BeZn4Te5 (space group I-4) by HSEsol -> calculated energy band gap 2.45 eV
Ag$_{6}$P$_{2}$Te$_{7}$S (space group Pm) by M06-SX -> calculated energy band gap 0.82 eV
AlPTe2Se2 (space group P1) by evGW@r2SCAN -> calculated energy band gap 1.93 eV
BaCu$_{2}$HfSe$_{4}$ (space group I222) by HSE06 hybrid DFT -> calculated energy band gap 2.17 eV
Po$_{6}$Bi$_{2}$As$_{4}$Se$_{3}$ (space group C2/m) by SCAN+rVV10 -> calculated energy band gap 0.00 eV
UIr2Si2 (space group P4/nmm), (100) surface, 6.1 Å film by HSE06 hybrid DFT (remark: not the ground state) -> calculated energy band gap 0.00 eV; vs experimental value: bulk UIr2Si2 (CaBe2Ge2 type, P4/nmm): band gap = 0 eV (a metal, no gap)
(0 0 1)-oriented CdGeO$_{3}$ perovskite surface, film thickness 10.5 Å by HSE06 hybrid DFT -> calculated energy band gap 2.65 eV
Zr$_{4}$CN$_{3}$ (space group P-3m1) by HSE06 hybrid DFT -> calculated energy band gap 0.00 eV
SnS$_{2}$ (space group Pa-3) by HSE06 hybrid DFT -> calculated energy band gap 0.00 eV; vs experimental value: SnS2 (2H, P-3m1): band gap = 2.2 eV (indirect)
Nb$_{2}$CSe$_{2}$ (space group R-3m) by HSE12s -> calculated energy band gap 0.00 eV
(1 1 0)-oriented La$_{2}$YNi surface (space group P4mm), film thickness 4.9 Å by r2SCAN meta-GGA -> calculated energy band gap 0.00 eV
FeCoPt (space group Imm2) by DFT (PBEsol) -> calculated energy band gap 0.00 eV
NiSeS$_{5}$F$_{2}$ (space group P1) by HSE06 hybrid DFT -> calculated energy band gap 2.37 eV
TaSi$_{2}$C$_{3}$ (space group Cmc2$_{1}$) by HSE12s -> calculated energy band gap 0.00 eV
(10-10)-oriented CrNi$_{5}$ surface (space group P-62m), film thickness 11.0 Å by HISS -> calculated energy band gap 0.00 eV
NbTe$_{2}$ (space group P6$_{3}$/mmc) by HISS -> calculated energy band gap 0.00 eV; vs experimental value: NbTe2 (C2/m): band gap = 0 eV (a metal, no gap)
GaAl$_{2}$P$_{3}$ (space group Cmc2$_{1}$) by HISS+SOC -> calculated energy band gap 2.77 eV
Al$_{4}$NP$_{2}$As (space group Pmm2) by TASK -> calculated energy band gap 1.68 eV
CoCu$_{2}$Al$_{2}$ (space group I4/mmm) by DFT (PBEsol) -> calculated energy band gap 0.00 eV
FeRuZn$_{6}$ (space group Cmcm) by DFT (PBEsol) (remark: not the ground state) -> calculated energy band gap 0.00 eV
(11-20)-oriented Pb$_{4}$SnSSe$_{4}$ surface (space group R3m), film thickness 4.3 Å by TASK -> calculated energy band gap 2.35 eV
(1 1 0)-oriented Co$_{3}$Pt$_{4}$Cu surface (space group P4/mmm), film thickness 7.6 Å by HSE06 hybrid DFT -> calculated energy band gap 0.00 eV
Cd$_{2}$HgTe$_{3}$ (space group Cmc2$_{1}$) by HSE06 hybrid DFT -> calculated energy band gap 1.01 eV
MgZrSb, (001) film, about 7 Å thick (on the ordered crystal's own axes), with Y for the outermost Mg by DFT (PBEsol) -> calculated energy band gap 0.00 eV
Ga2Te5 (space group P-1) by TASK -> calculated energy band gap 0.88 eV; vs experimental value: Ga2Te5 (I4/m): smallest direct gap = 1.36 eV (film, optical absorption corrected for scattering)
(1 0 0)-oriented Mg$_{2}$Pd surface (space group I4/mcm), film thickness 12.6 Å by mBEEF -> calculated energy band gap 0.00 eV
TaRu3Si2 (space group P4/mmm), (101) surface, 11.1 Å film by r2SCAN+SOC -> calculated energy band gap 0.00 eV
(1 0 0)-oriented Fe$_{5}$Ga surface (space group C2/m), film thickness 10.4 Å by DFT-LDA -> calculated energy band gap 0.00 eV
Ti$_{2}$NiAl$_{3}$, (10-10) slab, with a thickness of about 9 Å, orientation given in the ordered crystal's own axes by DFT (PBEsol) -> calculated energy band gap 0.00 eV
Zr6C2N (space group P42/mnm) by HSE06 hybrid DFT -> calculated energy band gap 0.00 eV
(11-20)-oriented Hf$_{3}$C$_{2}$ surface (space group R-3m), film thickness 8.2 Å by HISS -> calculated energy band gap 0.00 eV
(1 1 0)-oriented MgRuNiAl surface (space group F-43m), film thickness 4.2 Å by r2SCAN meta-GGA -> calculated energy band gap 0.00 eV